crystal; symmetry; expt.; theory; largest single-site spin moment (m_max) [μB]
RhIr6Gd4Ge6; Im-3m; -; PBE+U; 6.880
ZrTa2Co3B5; P63/mmc; -; DFT (PBE); 0.000
O3-sodium chromite; R-3m; -; DFT (PBEsol); 3.045
NiAs2O6; P-31m; ordered moment 2.11 μB (for Ni, neutron powder diffraction); DFT (PBE); 1.656